Simulation summary

Cu(110) surface, thickness t = 5.1 Å; PBEsol; work function: 4.57 eV [lab value: work function 4.56 eV (fcc, (110) face)]
TiZrPTe₂ (R3m, No. 160), two-dimensional (2D) nanosheet, 2 layers thick; PBE+D2; work function: 5.01 eV
Sr₂PtAgAs₂(112̄0) surface (P6̄m2, No. 187), thickness t = 6.5 Å; PBEsol; work function: 3.84 eV
CoFe, (001)-cut slab, film thickness ~8 Å, {110}-oriented with respect to the parent cubic axes, Mn in place of the outermost Fe; AM05; work function: 4.58 eV
hcp Pt (P63/mmc), (11-20) surface, 9.7 Å film; RPBE; work function: 4.92 eV [lab value: Pt (phase not stated): work function 5.65 eV (clean surface in vacuum)]
TiN(001) surface, thickness t = 8.5 Å; PBEsol; work function: 2.90 eV [lab value: TiN (Fm-3m): work function 3.75 eV]
IrAl₃(112̄0) surface (R3̄m, No. 166), thickness t = 5.8 Å; r2SCAN; work function: 4.45 eV
ordered W₀.₈Mo₀.₂(0001) surface (R3̄m, No. 166), thickness t = 9.1 Å; PBEsol; work function: 4.25 eV
In2BiTe3 (P-3m1), (10-10) surface, 11.5 Å film; PBEsol; work function: 4.13 eV
TiSnS₂Se₂ (Pm, No. 6), two-dimensional (2D) nanosheet, 2 layers thick; r²SCAN+D3(BJ)-ATM (remark: doubtful); work function: 6.10 eV
LiBaBi(112̄0) surface (P6̄m2, No. 187), thickness t = 4.9 Å; PBEsol (remark: doubtful); work function: 1.99 eV
Co2GaAl (P4/mmm), (110) surface, 10.1 Å film; PBE; work function: 4.85 eV